Relaxed structures from a DFT study of Si on La's site in LaAlO3 (R-3c)

They can include metastable forms and reference structures, such as a clean host or a free molecule. Learned potentials proposed many of the starting structures, and made any amorphous part.

A periodic cell (Al40La39O120Si, charge +1), relaxed in r2SCAN:
200
Lattice="-2.6844 -4.6495 13.1107 8.0532 7.7492 8.7405 -13.4219 1.5498 4.3702" pbc="T T T"
Al -0.074 0.029 0.062
La -5.365 0.035 3.265
O -2.88 0.013 3.294
O 1.43 2.513 3.271
Al -2.654 1.561 4.346
Al -8.079 1.575 4.38
La -2.702 -1.428 5.438
O -4.145 0.929 5.444
La -5.349 3.11 5.444
O -2.62 3.149 5.439
La -0.053 3.092 5.403
O 2.905 3.165 5.411
O -6.856 0.682 5.535
O -9.607 1.041 5.505
O -1.478 0.758 5.583
O 1.293 1.121 5.652
Al 0.014 0.074 6.495
Al -5.371 0.011 6.554
Al 2.68 4.658 6.553
O -1.209 -1.023 7.534
O -3.911 -0.673 7.571
O -9.286 -0.607 7.607
Si -12.805 0.488 7.648
La -2.69 1.58 7.636
O -9.391 3.599 7.589
O 1.417 3.715 7.628
O -3.974 3.764 7.649
O -6.672 3.954 7.629
O -1.277 3.962 7.617
La 5.358 6.219 7.646
O -6.601 -0.917 7.669
O -5.485 1.532 7.689
La -7.982 1.588 7.661
O 4.109 4.008 7.656
O 2.527 6.176 7.69
O -11.319 1.394 7.844
O -0.164 1.477 7.779
Al -2.681 -1.551 8.718
Al -8.035 -1.542 8.744
Al -5.371 3.115 8.742
Al -0.006 3.103 8.739
Al -10.832 3.119 8.777
O -13.128 0.276 9.394
O 6.438 7.184 9.644
O -2.516 0.05 9.731
O -4.136 -2.125 9.811
O -7.922 0.015 9.817
La -5.362 0.011 9.834
La -0.004 0.009 9.823
O -9.501 2.173 9.801
O -6.793 2.466 9.837
La -2.689 4.645 9.826
La -8.057 4.661 9.841
O -5.263 4.69 9.787
O 0.141 4.702 9.772
La 2.683 4.654 9.827
O 1.211 7.167 9.829
O -1.446 -2.429 9.904
La -10.634 -0.017 9.941
O -4.106 2.254 9.868
O 1.26 2.257 9.884
O -1.423 2.518 9.873
O 3.861 6.828 9.903
O -1.459 6.88 9.897
Al -5.363 -3.089 10.924
Al 2.671 1.55 10.92
Al -8.051 1.556 10.925
Al -2.676 1.558 10.916
Al -5.367 6.204 10.915
Al 0.006 6.203 10.924
Al 5.402 6.29 10.894
O -3.885 -3.766 11.887
O -12.008 0.798 11.899
La -2.673 7.737 11.945
La -8.02 -1.569 12.043
La -2.701 -1.537 12.024
O -9.309 0.629 12.024
O -3.952 0.628 11.972
O 1.413 0.641 12.016
O -6.631 0.89 11.993
O -1.263 0.86 11.97
La -10.758 3.117 12.02
O -8.216 3.09 12.019
La -5.357 3.076 12.005
La 0.009 3.089 12.009
O -1.228 5.249 12.014
O -6.629 5.281 12.015
O -3.93 5.493 11.953
O 1.481 5.538 11.956
La -13.417 -1.575 12.101
O -10.833 -1.591 12.075
O -5.498 -1.572 12.062
O -0.126 -1.589 12.08
O -2.817 3.059 12.082
O 2.594 3.091 12.052
O 4.265 5.277 12.082
O -5.419 7.702 12.132
O -0.165 7.708 12.108
Al -10.746 -0.002 13.119
Al -5.369 0.013 13.107
Al -0.008 0.009 13.112
Al -8.063 4.647 13.109
Al -2.671 4.645 13.1
Al 2.722 4.659 13.112
O -2.61 -2.996 14.093
O -10.651 1.587 14.139
La -5.408 6.108 14.097
O -2.567 6.29 14.104
La -10.727 -3.085 14.215
O -7.929 -3.058 14.16
O -4.104 -0.814 14.219
O -12.186 -0.627 14.196
O -6.806 -0.603 14.21
O -1.422 -0.62 14.208
La -8.067 1.546 14.196
La -2.69 1.527 14.2
O -5.22 1.596 14.151
O 0.106 1.596 14.159
La 2.67 1.556 14.216
O -6.787 3.764 14.201
O -9.463 4.015 14.218
O -4.099 4.047 14.228
O 1.254 4.031 14.178
O -7.869 6.217 14.238
La 0.061 6.176 14.177
O 2.791 6.239 14.157
La -5.33 -3.064 14.264
O -9.492 -0.851 14.258
O -1.433 3.816 14.26
O 3.918 3.774 14.271
O -4.41 8.409 14.643
Al -13.427 -1.554 15.337
Al -2.71 -1.57 15.318
Al -8.065 -1.539 15.305
Al -5.381 3.095 15.29
Al 0.01 3.112 15.286
Al -2.573 7.695 15.251
O -6.279 7.4 16.194
O -11.978 -2.231 16.326
O -9.335 2.404 16.348
O 1.433 2.425 16.333
O -9.323 -2.488 16.385
O -4.03 -2.309 16.393
O -6.663 -2.206 16.363
La -10.75 0 16.404
O -8.207 -0.024 16.448
La -5.364 -0.02 16.378
O -2.81 0.035 16.395
La -0.027 0.023 16.402
O -6.648 2.181 16.36
O -1.271 2.237 16.398
O -3.964 2.462 16.375
La -8.115 4.599 16.371
La -2.624 4.557 16.387
O -5.574 4.655 16.42
O -0.113 4.655 16.407
La 2.701 4.652 16.393
O -3.891 6.75 16.39
O -14.633 -2.542 16.511
O 5.228 4.591 16.468
Al -8.061 1.558 17.478
Al -2.692 1.553 17.487
Al 2.676 1.554 17.486
Al -5.376 6.082 17.529
O -10.588 -1.497 18.512
O -2.587 3.14 18.538
O -7.905 3.18 18.498
O 2.809 3.154 18.504
O -1.448 5.563 18.54
O -6.829 5.741 18.542
La -13.521 -1.468 18.606
O -12.169 0.696 18.62
O -6.799 0.727 18.616
O -1.429 0.686 18.599
O -4.116 0.922 18.577
O -9.479 0.961 18.613
O 1.25 0.967 18.591
La -5.378 3.041 18.587
La 0.008 3.109 18.592
O 1.237 5.322 18.629
O -4.159 5.368 18.671
Al -10.764 -0.012 19.666
Al -5.381 0.004 19.669
Al -2.683 4.642 19.683
Al -8.062 4.675 19.662
O -9.305 3.683 20.748
O -6.601 3.989 20.671
O -1.231 3.977 20.698
O -10.905 1.482 20.841
La -8.066 1.537 20.756
O -5.494 1.534 20.792
La -2.678 1.533 20.761
O -3.926 3.724 20.785
O 1.446 3.715 20.77
Al -5.374 3.099 21.84
Al -0.004 3.103 21.86
O -6.813 2.487 22.927
O -5.274 4.68 22.916
O -9.486 2.261 23.015
La -8.076 4.652 22.955

A periodic cell (Al40La39O120Si, charge -1), relaxed in r2SCAN:
200
Lattice="-2.6844 -4.6495 13.1107 8.0532 7.7492 8.7405 -13.4219 1.5498 4.3702" pbc="T T T"
O -2.866 0.032 3.247
O 1.467 2.489 3.228
La -5.377 0.028 3.281
Al -2.666 1.537 4.354
Al -8.091 1.556 4.372
O -9.607 0.817 5.297
O -4.181 0.859 5.375
La -0.013 2.987 5.393
La -2.659 -1.481 5.451
O 1.324 0.858 5.52
O -8.082 3.066 5.511
La -5.367 3.093 5.462
O -2.691 3.083 5.508
O 2.719 3.091 5.504
O -6.881 0.667 5.553
O -1.512 0.711 5.611
Al -0.011 0.001 6.526
Al -10.697 0.012 6.568
Al -5.384 0.005 6.559
Al -2.694 4.644 6.552
Al 2.659 4.649 6.551
Si -13.218 0.833 7.406
O -9.291 -0.713 7.548
O -3.912 -0.669 7.56
O -10.594 1.587 7.607
O -5.408 1.568 7.635
La -2.692 1.558 7.644
O -0.045 1.571 7.642
O -6.609 3.97 7.574
O -1.236 3.989 7.582
O 4.135 3.993 7.59
La 5.338 6.217 7.64
La -8.065 1.583 7.671
O -6.597 -0.849 7.755
O -1.235 -0.822 7.794
O -3.924 3.821 7.753
O 1.455 3.821 7.771
O -9.286 3.859 7.776
Al -8.071 -1.546 8.748
Al -2.701 -1.544 8.743
Al -10.78 3.084 8.738
Al -5.38 3.108 8.74
Al -0.016 3.1 8.737
O 6.468 7.098 9.642
O -4.182 -2.253 9.701
O -1.475 2.391 9.738
O 1.176 7.044 9.701
O -8.047 -0.006 9.847
La -5.376 0 9.829
La -0.02 0.005 9.826
O -6.828 2.403 9.753
O -5.355 4.647 9.845
La -2.698 4.634 9.821
La 2.665 4.647 9.831
La -8.09 4.65 9.837
O -1.495 -2.45 9.94
O -2.694 -0.016 9.869
La -10.764 0.073 9.875
O -9.487 2.248 9.916
O -4.157 2.242 9.916
O 1.207 2.217 9.915
O 0.006 4.624 9.882
O 3.84 6.823 9.912
O -1.497 6.856 9.915
O -13.44 -0.108 9.992
Al -5.381 -3.094 10.93
Al 2.666 1.548 10.929
Al -8.064 1.555 10.932
Al -2.694 1.555 10.928
Al -5.385 6.202 10.915
Al -0.006 6.203 10.924
Al 5.357 6.251 10.907
O -3.887 -3.783 11.87
O -6.609 0.869 11.942
O -1.239 0.873 11.946
O -3.914 5.511 11.929
O 1.485 5.543 11.928
La -8.055 -1.552 12.025
La -13.434 -1.526 12.05
O -10.795 -1.527 11.99
O -5.386 -1.523 11.987
La -2.704 -1.536 12.043
O -0.056 -1.545 12.015
O -11.982 0.872 11.991
La -10.772 3.104 12.001
O -8.095 3.112 12.014
La -5.381 3.076 11.998
O -2.692 3.129 11.987
La -0.013 3.096 12.018
O 2.64 3.123 11.997
O -5.38 7.743 12.044
La -2.689 7.734 11.973
O -0.038 7.776 11.979
O -9.291 0.7 12.118
O -3.932 0.746 12.122
O 1.445 0.704 12.122
O -6.604 5.334 12.099
O 4.226 5.319 12.145
O -1.222 5.381 12.157
Al -2.743 -4.624 13.134
Al -10.755 -0.001 13.127
Al -5.386 0.004 13.115
Al -0.018 0 13.118
Al -8.075 4.648 13.112
Al -2.695 4.644 13.116
Al 2.692 4.655 13.112
O -2.695 -3.014 14.099
O -12.225 -0.703 14.125
O -6.854 -0.714 14.095
O -1.467 -0.682 14.126
O -4.165 3.907 14.073
O -9.521 3.956 14.126
O 1.194 3.966 14.093
La -5.398 6.104 14.118
O -8.052 -3.127 14.249
O -10.707 1.528 14.247
La -8.072 1.545 14.209
O -5.387 1.534 14.241
La -2.703 1.527 14.218
La 2.663 1.543 14.209
O 0.01 1.553 14.22
O -7.995 6.186 14.248
La 0.008 6.194 14.205
O 2.702 6.189 14.22
La -5.33 -3.09 14.273
O -9.537 -0.887 14.278
O -4.152 -0.823 14.266
O -6.838 3.783 14.278
O -1.487 3.796 14.303
O 3.862 3.753 14.299
O -2.76 6.186 14.268
O -4.345 8.409 14.491
Al -13.439 -1.561 15.327
Al -2.709 -1.586 15.313
Al -8.072 -1.545 15.302
Al -5.381 3.101 15.298
Al -0.009 3.106 15.297
O -6.425 7.241 16.209
O -11.958 -2.217 16.3
O -6.642 -2.198 16.34
O -8.098 0.047 16.342
O -2.717 0.048 16.347
O -9.293 2.44 16.328
O 1.463 2.429 16.294
O -3.918 2.454 16.321
O -5.367 4.736 16.316
O 5.351 4.682 16.344
La -10.763 -0.008 16.401
La -5.367 -0.023 16.393
La -0.023 0 16.398
La -8.093 4.619 16.373
La -2.675 4.628 16.401
O -0.022 4.664 16.377
La 2.682 4.655 16.38
O -9.3 -2.369 16.512
O -4.023 -2.239 16.473
O -6.608 2.309 16.509
O -1.236 2.283 16.498
O -14.616 -2.468 16.553
O -3.987 7.116 16.552
Al -2.696 1.537 17.489
Al -8.071 1.551 17.484
Al 2.672 1.559 17.481
Al -5.381 6.179 17.532
O -6.89 5.493 18.383
O -9.537 0.825 18.467
O 1.206 0.845 18.465
O -4.173 0.856 18.471
O -1.492 5.502 18.464
La -13.495 -1.536 18.637
O -6.851 0.674 18.644
O -1.485 0.652 18.643
O -8.057 3.071 18.622
La -5.383 3.078 18.579
O -2.658 3.074 18.609
La -0.011 3.102 18.577
O 2.668 3.094 18.588
O -4.156 5.293 18.62
O -12.217 0.682 18.658
O 1.193 5.334 18.674
Al -10.759 0 19.671
Al -8.07 4.662 19.656
Al -2.695 4.655 19.666
La -2.693 1.532 20.739
O -10.745 1.585 20.73
O -5.419 1.578 20.723
O -0.049 1.585 20.709
O -6.583 4 20.654
O -1.217 4.003 20.678
La -8.074 1.548 20.754
O -9.27 3.825 20.884
O -3.907 3.802 20.864
O 1.468 3.811 20.885
Al -5.383 3.104 21.839
Al -0.014 3.104 21.856
O -6.858 2.41 22.834
La -2.696 4.648 22.943
La -8.074 4.653 22.947
O -9.532 2.245 23.039
O -5.357 4.623 22.979

A periodic cell (Al40La39O120Si, atomic moments summing to 0.6 μB), relaxed in r2SCAN:
200
Lattice="-2.6844 -4.6495 13.1107 8.0532 7.7492 8.7405 -13.4219 1.5498 4.3702" pbc="T T T"
Al -0.054 0.018 0.063
La -5.364 0.028 3.271
O -2.889 0.01 3.297
O 1.436 2.512 3.264
Al -2.653 1.557 4.349
Al -8.078 1.57 4.381
La -2.681 -1.441 5.433
La -5.352 3.108 5.444
O -2.61 3.146 5.447
La -0.04 3.066 5.397
O 2.886 3.158 5.409
O -6.848 0.669 5.522
O -4.144 0.933 5.45
O -9.577 1.014 5.497
O -1.484 0.756 5.591
O 1.304 1.081 5.635
Al 0.011 0.051 6.494
Al -5.371 0.007 6.552
Al 2.678 4.654 6.552
O -1.218 -1.008 7.563
O -3.917 -0.661 7.586
O -9.301 -0.639 7.608
La -2.686 1.576 7.636
O -9.368 3.62 7.598
O 1.422 3.712 7.633
O -6.662 3.968 7.633
O -1.27 3.973 7.618
O 4.11 3.994 7.64
O -6.607 -0.922 7.664
Si -12.924 0.688 7.65
O -5.503 1.534 7.683
La -8.006 1.572 7.659
O -3.968 3.756 7.652
O 2.529 6.174 7.691
La 5.363 6.211 7.652
O -11.169 1.41 7.811
O -0.161 1.487 7.761
Al -2.682 -1.552 8.72
Al -8.043 -1.546 8.743
Al -5.373 3.112 8.744
Al -0.003 3.102 8.739
Al -10.82 3.098 8.759
O -13.171 0.203 9.515
O -2.513 0.043 9.748
O 6.465 7.157 9.663
O -4.134 -2.131 9.815
O -7.918 0.019 9.807
La -5.363 0.007 9.832
La -0.002 0.009 9.818
O -9.486 2.193 9.825
O -6.793 2.47 9.84
La -2.691 4.648 9.828
La -8.07 4.653 9.838
O -5.249 4.684 9.797
O 0.145 4.693 9.785
La 2.691 4.656 9.831
O 1.215 7.161 9.83
O -1.443 -2.44 9.891
La -10.669 -0.004 9.912
O -4.111 2.238 9.864
O 1.257 2.239 9.88
O -1.426 2.514 9.864
O 3.872 6.831 9.9
O -1.458 6.871 9.891
Al -5.364 -3.094 10.928
Al -8.052 1.553 10.926
Al -2.678 1.558 10.916
Al 2.675 1.551 10.924
Al -5.371 6.202 10.92
Al 0.004 6.204 10.926
Al 5.411 6.269 10.912
O -3.895 -3.768 11.904
O -12.004 0.822 11.937
La -8.024 -1.568 12.043
La -2.702 -1.541 12.022
O -9.307 0.623 12.023
O -3.951 0.63 11.978
O 1.42 0.634 12.02
O -6.628 0.884 11.988
O -1.26 0.873 11.976
La -10.756 3.111 12.015
O -8.204 3.082 12.037
La -5.361 3.085 12.008
La 0.008 3.091 12.011
O 2.575 3.091 12.05
O -6.626 5.274 12.019
O -1.233 5.256 12.024
O -3.925 5.511 11.961
O 1.472 5.545 11.966
La -2.682 7.739 11.969
La -13.417 -1.568 12.079
O -10.853 -1.59 12.072
O -5.501 -1.574 12.062
O -0.141 -1.582 12.068
O -2.823 3.068 12.071
O 4.234 5.268 12.073
O -5.442 7.707 12.101
O -0.17 7.716 12.092
Al -10.742 -0.002 13.118
Al -5.37 0.009 13.108
Al -0.008 0.004 13.111
Al -8.061 4.648 13.113
Al -2.679 4.646 13.107
Al 2.714 4.659 13.115
O -2.609 -2.989 14.08
O -5.226 1.597 14.15
La -5.401 6.144 14.129
O -2.566 6.266 14.142
La -10.732 -3.087 14.214
O -7.921 -3.064 14.164
O -9.49 -0.864 14.25
O -4.103 -0.815 14.218
O -12.182 -0.626 14.202
O -6.806 -0.603 14.211
O -1.423 -0.616 14.206
La -2.69 1.528 14.202
O -10.629 1.581 14.154
La -8.06 1.55 14.202
O 0.121 1.59 14.164
La 2.673 1.556 14.213
O -6.792 3.768 14.218
O -9.47 4.018 14.217
O -4.108 4.045 14.218
O 1.248 4.037 14.186
O -7.893 6.213 14.217
La 0.034 6.186 14.189
O 2.809 6.23 14.167
La -5.315 -3.083 14.271
O -1.438 3.8 14.255
O 3.915 3.759 14.263
O -4.325 8.411 14.523
Al -13.427 -1.554 15.33
Al -2.707 -1.574 15.316
Al -8.063 -1.542 15.302
Al -5.376 3.099 15.293
Al 0.003 3.11 15.291
Al -2.622 7.727 15.275
O -6.371 7.283 16.23
O -11.98 -2.217 16.34
O 1.435 2.433 16.337
O -9.326 -2.485 16.383
O -4.043 -2.29 16.391
O -6.667 -2.205 16.371
La -10.749 -0.003 16.404
O -8.212 -0.016 16.436
La -5.358 -0.025 16.382
O -2.803 0.031 16.398
La -0.025 0.016 16.399
O -6.639 2.182 16.37
O -1.264 2.226 16.4
O -9.324 2.424 16.357
O -3.95 2.458 16.364
La -8.092 4.613 16.376
O -5.535 4.647 16.425
La -2.65 4.597 16.385
O -0.127 4.645 16.415
La 2.695 4.653 16.392
O -3.958 6.86 16.39
O -14.639 -2.53 16.482
O 5.214 4.6 16.454
Al -8.058 1.559 17.48
Al -2.688 1.556 17.485
Al 2.675 1.551 17.485
Al -5.379 6.136 17.507
O -10.58 -1.507 18.524
O -2.574 3.14 18.537
O 2.814 3.145 18.512
O -7.899 3.166 18.514
O -6.823 5.701 18.548
La -13.525 -1.495 18.612
O -12.171 0.678 18.611
O -6.805 0.708 18.612
O -1.435 0.68 18.605
O -4.12 0.93 18.572
O -9.485 0.958 18.603
O 1.246 0.962 18.586
La -5.373 3.065 18.58
La 0.004 3.107 18.59
O 1.239 5.321 18.627
O -4.14 5.356 18.635
O -1.443 5.571 18.554
Al -10.762 -0.013 19.667
Al -5.378 0.007 19.668
Al -2.683 4.647 19.677
Al -8.06 4.672 19.662
O -6.604 3.998 20.687
O -1.236 3.981 20.707
O -10.907 1.493 20.826
La -8.065 1.539 20.757
O -5.503 1.535 20.789
La -2.678 1.532 20.758
O -9.303 3.689 20.753
O -3.93 3.722 20.774
O 1.444 3.712 20.768
Al -5.374 3.1 21.842
Al -0.001 3.102 21.861
O -6.813 2.485 22.928
O -5.255 4.676 22.917
O -9.49 2.241 23.001
La -8.074 4.652 22.959

A periodic cell (Al16La15O48Si, charge +1), relaxed in r2SCAN with forces of up to 0.11 eV/Å left:
80
Lattice="-5.3688 3.0997 8.7405 -5.3688 -3.0997 -8.7405 0 -6.1993 8.7405" pbc="T T T"
Si -4.934 -2.74 -4.703
O -5.326 -4.147 -3.854
O -4.259 -1.982 -3.347
O -6.943 -2.346 -2.989
Al -5.48 -3.051 -2.08
O -3.976 -3.863 -1.362
La -5.345 -6.26 -1.071
O -6.595 -4.165 -1.123
La -8.115 -1.526 -1.063
La -2.682 -1.527 -1.094
O -5.475 -1.641 -0.905
Al -2.712 -4.638 -0.039
Al -0.013 -0.002 0.016
O -5.169 -7.667 0.922
O -2.694 -3.011 0.897
O -9.434 -0.917 0.944
O -4.167 -5.197 1.034
O -7.847 -3.08 0.991
O -1.464 -0.669 1.003
La -5.377 -3.073 1.136
O -4.112 -0.76 1.17
O -6.826 -0.544 1.24
O -6.844 -5.65 1.27
Al -5.258 -6.255 2.15
Al -8.174 -1.572 2.132
Al -2.657 -1.532 2.169
O -3.749 -6.722 3.137
O -9.378 -2.582 3.107
O -1.365 -2.481 3.101
La -8.108 -4.629 3.206
La -2.665 -4.575 3.236
O -4.057 -2.507 3.187
O -6.757 -2.183 3.297
La -5.292 -0.032 3.265
O -5.576 -4.782 3.37
O -2.843 -0.149 3.43
O -8.791 0.032 3.351
O -6.051 -7.835 3.45
Al -2.613 -7.592 4.325
Al -5.392 -3.087 4.368
Al -2.668 1.439 4.411
O -7.908 -6.107 5.243
O -2.483 -6.085 5.366
O -5.26 -1.49 5.378
O -6.923 0.652 5.424
O -4.186 0.982 5.43
La -5.419 -6.039 5.513
O -4.069 -3.902 5.476
O -9.45 -3.722 5.496
O -6.735 -3.72 5.527
O -1.346 -3.569 5.513
La -8.016 -1.599 5.462
La -2.704 -1.541 5.455
Al -8.052 -4.622 6.531
Al -2.668 -4.613 6.544
Al -5.397 0.009 6.517
O -9.357 -5.561 7.497
O -3.977 -5.598 7.575
O -6.678 -5.43 7.589
O -1.276 -5.34 7.583
O -6.656 -0.929 7.595
O -3.944 -0.698 7.564
O -5.546 1.514 7.622
O -8.13 -3.164 7.736
O -2.835 -3.169 7.742
La -5.352 -3.062 7.673
Al -2.694 -1.578 8.739
Al -5.386 -6.183 8.761
O -5.256 -4.545 9.687
La -2.655 -4.731 9.797
La -8.058 -4.636 9.806
O -4.142 -2.099 9.837
La -5.432 0.066 9.786
O -6.818 -2.336 9.915
Al -5.346 -3.105 10.894
O -3.736 -3.874 11.843
O -6.548 -4.149 11.96
O -5.437 -1.712 12.168
Al -5.39 0.03 12.974
La -5.346 -3.059 14.217

A periodic cell (Al40La39O120Si, charge +1), relaxed in r2SCAN:
200
Lattice="-2.6844 -4.6495 13.1107 8.0532 7.7492 8.7405 -13.4219 1.5498 4.3702" pbc="T T T"
O 1.629 2.575 3.178
O -2.869 -0.123 3.427
O -0.66 1.416 3.475
Si 0.453 0.326 4.065
Al -13.4 1.524 4.42
Al -8.037 1.546 4.399
Al -2.672 1.429 4.455
O -2.479 3.152 5.286
O 1.127 1.087 5.42
O 2.872 3.16 5.42
O -6.81 0.688 5.544
O -4.163 0.978 5.485
La -5.356 3.107 5.474
La -0.027 3.241 5.53
O -9.499 1.007 5.608
O -1.575 0.724 5.78
Al -5.36 -0.012 6.565
Al -2.672 4.654 6.565
Al 2.708 4.659 6.574
Al -0.093 0.034 6.675
O -1.216 -1.062 7.613
O -6.651 -0.942 7.633
O -3.932 -0.723 7.6
O -9.253 3.59 7.617
O -3.932 3.684 7.61
O 1.416 3.694 7.616
O -1.261 3.912 7.602
O 4.095 3.926 7.613
O -6.598 3.951 7.598
O -9.403 -0.582 7.695
La -7.968 1.515 7.655
O -11.459 1.574 7.742
La -2.719 1.554 7.723
O 2.557 6.136 7.75
La 5.388 6.186 7.669
O -5.477 1.482 7.751
O -0.078 1.459 7.82
Al -2.674 -1.579 8.747
Al -10.665 3.231 8.727
Al -8.052 -1.552 8.758
Al -5.364 3.094 8.758
Al 0.007 3.099 8.776
O -13.35 0.48 9.31
O -7.908 0.031 9.795
O -2.532 0.047 9.756
O -9.585 2.173 9.826
O -6.826 2.5 9.847
O -5.215 4.682 9.772
O 0.139 4.712 9.752
O 6.615 7.065 9.793
O -1.419 -2.405 9.902
O -4.101 -2.151 9.873
La -10.687 -0.078 9.855
La -5.359 -0.02 9.872
La 0.007 -0.007 9.902
O -4.129 2.225 9.926
O 1.269 2.283 9.925
O -1.431 2.512 9.879
La -8.012 4.677 9.854
La -2.673 4.66 9.856
La 2.712 4.653 9.852
O -1.377 6.918 9.861
O 3.966 6.916 9.896
O 1.287 7.142 9.902
Al -8.057 1.534 10.927
Al -5.356 6.189 10.93
Al 0.001 6.192 10.943
Al -2.674 1.538 10.953
Al 5.409 6.186 10.953
O -12.008 0.785 11.813
O -3.936 -3.804 11.989
La -2.665 -1.597 12.021
O -9.311 0.59 12.002
O 1.435 0.581 12.001
O -6.606 0.855 11.973
O -1.223 0.862 11.962
La -10.728 3.111 12.05
La -5.362 3.092 12.04
La 0.016 3.1 12.034
O -6.645 5.24 11.976
O -1.283 5.234 11.963
O 4.052 5.24 11.967
O -3.955 5.493 12.004
O 1.39 5.464 12.004
O -5.525 7.7 12.036
La -2.692 7.735 12.026
La 2.705 7.702 12.03
O -10.819 -1.624 12.128
La -8.025 -1.576 12.05
O -5.498 -1.614 12.109
O -0.111 -1.609 12.096
O -3.906 0.546 12.058
O -8.219 3.037 12.062
O -2.837 3.03 12.111
O 2.58 3.015 12.126
O -0.152 7.689 12.138
Al -10.735 -0.017 13.107
Al -5.364 -0.041 13.142
Al 0.015 -0.003 13.124
Al -8.058 4.639 13.107
Al -2.682 4.641 13.119
Al 2.691 4.637 13.124
O -7.911 -3.043 14.123
O -2.471 -3.02 14.062
O -10.668 1.607 14.074
O -5.208 1.564 14.142
O -7.971 6.224 14.11
O -2.456 6.215 14.147
O 2.815 6.246 14.142
O -4.041 8.332 14.082
La -5.309 -3.209 14.213
La -10.708 -3.104 14.238
O -12.162 -0.606 14.212
O -6.81 -0.586 14.222
O -1.445 -0.555 14.197
La -8.063 1.541 14.203
La -2.679 1.555 14.199
O 0.171 1.59 14.155
La 2.705 1.559 14.211
O -6.781 3.782 14.235
O -1.4 3.767 14.226
O -9.474 4.003 14.224
La 0.011 6.191 14.212
La 5.363 6.177 14.187
La -5.409 6.253 14.203
O -9.475 -0.828 14.299
O 3.992 3.828 14.251
O -4.094 4.038 14.26
O 1.291 4.034 14.258
O -4.144 -1.006 14.403
Al -13.41 -1.562 15.305
Al -8.004 -1.573 15.3
Al -2.549 -1.605 15.282
Al -10.739 3.085 15.307
Al -5.366 3.08 15.302
Al 0.007 3.105 15.3
Al -2.775 7.705 15.263
O -14.672 -2.509 16.339
O -11.964 -2.262 16.344
O -6.424 -2.298 16.271
O -6.65 2.137 16.342
O -9.322 2.321 16.315
O -3.949 2.334 16.342
O -3.967 6.687 16.275
O -6.733 6.821 16.305
O -9.242 -2.536 16.385
La -10.709 -0.011 16.401
La -5.391 0.026 16.378
La 0.04 0.064 16.383
O -1.287 2.145 16.359
O 1.408 2.419 16.382
La -8.054 4.649 16.368
La -2.695 4.618 16.361
O -0.174 4.634 16.44
La 2.705 4.638 16.405
O -2.866 -0.171 16.516
O -8.123 -0.109 16.508
O -5.479 4.514 16.534
O 5.224 4.558 16.506
Al -5.38 6.198 17.383
Al -8.039 1.546 17.483
Al -2.691 1.553 17.492
Al 2.696 1.55 17.49
O -10.554 -1.488 18.481
O 2.851 3.14 18.514
O -7.897 3.187 18.47
O -2.595 3.193 18.48
La -13.428 -1.557 18.553
O -12.158 0.678 18.639
O -6.761 0.729 18.641
O -1.403 0.74 18.631
O -4.072 0.947 18.641
O -9.454 0.963 18.613
O 1.282 0.956 18.62
La -5.365 3.103 18.584
La 0.002 3.109 18.591
O 1.277 5.332 18.615
O -1.386 5.573 18.632
O -4.098 5.545 18.651
O -6.703 5.688 18.677
Al -10.721 -0.016 19.667
Al 2.699 4.637 19.678
Al -8.04 4.657 19.68
Al -2.678 4.658 19.679
O -9.335 3.684 20.701
O -3.973 3.727 20.704
O 1.421 3.697 20.734
O -6.643 3.909 20.722
O -1.275 3.901 20.723
O -10.886 1.478 20.84
La -8.038 1.552 20.769
La -2.672 1.57 20.8
La -5.354 6.122 20.831
O -5.477 1.478 20.857
Al -5.359 3.082 21.861
Al 0.016 3.09 21.87
O -5.218 4.689 22.874
O -9.45 2.226 22.956
O -6.755 2.468 22.984
La -8.049 4.63 22.989
